Ti3As4 (I-43d) | LDA | density of states within about 0.4 eV of the Fermi level: 0.530 states/eV per atom
MnGa4 (Im-3m), at 4 GPa | rSCAN | density of states within about 0.4 eV of the Fermi level: 0.242 states/eV per atom | largest spin moment on one atom: 1.691 μB; vs experiment: MnGa4 (Im-3m): ordered moment = 0.8 μB (for Mn, at 1.5 K, by neutron powder diffraction, on a polycrystal)
AuCuY₁₀ (I4/mmm) | r²SCAN | density of states within about 0.4 eV of the Fermi level: 1.400 states/eV per atom
Cu₃FeC₆N₆ (P3̄1m) | MVS | density of states within about 0.4 eV of the Fermi level: 0.362 states/eV per atom | spin polarisation near the Fermi level: -66.65 % | largest spin moment on one atom: 0.808 μB
Zn₄PdNi₃As₄ (P4̄3m) | PBEsol | density of states within about 0.4 eV of the Fermi level: 0.351 states/eV per atom | shear modulus (Hill average): 30.54 GPa | Young's modulus (Hill average): 84.72 GPa | highest zone-centre vibration of the computed cell: 237.7 cm⁻¹ | energy of mixing from NiZnAs and PdZnAs in the F-43m structure: 0.480 meV/atom | Poisson's ratio (Hill average): 0.387
Nb3WO8 (Pm-3m), +2.4% uniaxial strain along [111] | r²SCAN-L | density of states within about 0.4 eV of the Fermi level: 1.153 states/eV per atom | energy relative to the unstrained cell: 2.470 meV/atom | uniaxial stress, positive in tension: 3.917 GPa
SnSiGe₂ (P4̄m2) | LDA | density of states within about 0.4 eV of the Fermi level: 0.058 states/eV per atom | highest zone-centre vibration of the computed cell: 373.0 cm⁻¹ | energy of mixing from SiGe and SnGe in the F-43m structure: 41.65 meV/atom
CuS (P6₃mc), biaxially strained by +1.2% in the (0001) plane | HSE06 | density of states within about 0.4 eV of the Fermi level: 0.654 states/eV per atom | energy relative to the unstrained cell: 1.718 meV/atom | mean in-plane stress, positive in tension: 1.046 GPa
WRuO₄ (I4₁md) | PBEsol+SOC | density of states within about 0.4 eV of the Fermi level: 0.209 states/eV per atom
Y2PtAl (Amm2) | r²SCAN | density of states within about 0.4 eV of the Fermi level: 0.835 states/eV per atom
Pt₃MgS₈ (R3̄m) | PBEsol | density of states within about 0.4 eV of the Fermi level: 0.415 states/eV per atom
Nb₂SeS (Pmm2) | WC | density of states within about 0.4 eV of the Fermi level: 0.625 states/eV per atom
Bi₃Sn₂Ag (Cc) | PBEsol | density of states within about 0.4 eV of the Fermi level: 0.235 states/eV per atom
CdAl (P6̄m2), superlattice period 1 + 1 | r²SCAN | density of states within about 0.4 eV of the Fermi level: 0.382 states/eV per atom
Al₃Fe₂Mn (Cmmm), lattice fixed to that of MnFe₂Ga₃ | HSE06 | density of states within about 0.4 eV of the Fermi level: 0.311 states/eV per atom | largest spin moment on one atom: 3.706 μB
GaCo₂W (P4/mmm) | PBEsol | density of states within about 0.4 eV of the Fermi level: 0.627 states/eV per atom
Hg2Sn4Se5Te (P3m1) | LDA | density of states within about 0.4 eV of the Fermi level: 0.356 states/eV per atom
Zn₆Cu₂Ag₂LuLa (Imm2), biaxially strained by +1.6% in the (010) plane | PBEsol | density of states within about 0.4 eV of the Fermi level: 0.484 states/eV per atom | energy relative to the unstrained cell: 4.093 meV/atom | mean in-plane stress, positive in tension: 2.249 GPa
Sn5Pb4Si3 (P3m1) | r²SCAN+rVV10 | density of states within about 0.4 eV of the Fermi level: 0.195 states/eV per atom
L12 HfPt3 (Pm-3m) | r²SCAN-L | density of states within about 0.4 eV of the Fermi level: 0.159 states/eV per atom
Zn₂P (C2/m) | optB86b-vdW | density of states within about 0.4 eV of the Fermi level: 0.291 states/eV per atom
Al₂Ta₃Ti₃C₄ (P3m1) | GAM | density of states within about 0.4 eV of the Fermi level: 0.299 states/eV per atom
Ni4Se3O (I-42m) | PBEsol (remark: doubtful: it relaxed to a cell whose proportions differ from the given one's by over 8%) | density of states within about 0.4 eV of the Fermi level: 0.876 states/eV per atom | highest zone-centre vibration of the computed cell: 493.0 cm⁻¹ | energy of mixing from NiO and NiSe in the P42/mmc structure: 101.6 meV/atom
SrMgPdSi2 (F222) | PBEsol | density of states within about 0.4 eV of the Fermi level: 0.352 states/eV per atom
gray antimony (Sb) | r²SCAN (remark: doubtful) | density of states within about 0.4 eV of the Fermi level: 0.131 states/eV per atom
WTa₃N₄ (P6̄m2) | HSE06 | density of states within about 0.4 eV of the Fermi level: 0.266 states/eV per atom | shear modulus (Hill average): 238.1 GPa | Young's modulus (Hill average): 592.1 GPa | elastic constant C11: 690.0 GPa | elastic constant C12: 236.3 GPa | elastic constant C13: 186.8 GPa
CuAgTi₂ (P4mm) | LDA | density of states within about 0.4 eV of the Fermi level: 0.635 states/eV per atom
Sn₂Ta (I4/mcm) | PBEsol | density of states within about 0.4 eV of the Fermi level: 0.559 states/eV per atom | Drude plasma energy (mean over directions): 5.126 eV | Drude plasma energy (in the basal plane): 4.766 eV | Drude plasma energy (along c): 5.778 eV | resistivity times mean free path, ρλ (mean over directions): 11.73 10⁻¹⁶ Ω m² | resistivity times mean free path, ρλ (in the basal plane): 13.41 10⁻¹⁶ Ω m²
BiZr₄Ti₄Sb₃ (Amm2) | SOGGA | density of states within about 0.4 eV of the Fermi level: 0.915 states/eV per atom
MoNb₇W₄ (I4/mmm) | HSE06 | density of states within about 0.4 eV of the Fermi level: 0.700 states/eV per atom
Rh₂MgCaC₂ (Fmmm) | MS-PBEl | density of states within about 0.4 eV of the Fermi level: 0.345 states/eV per atom
NbTaVC₃ (P3̄m1) | r²SCAN | density of states within about 0.4 eV of the Fermi level: 0.405 states/eV per atom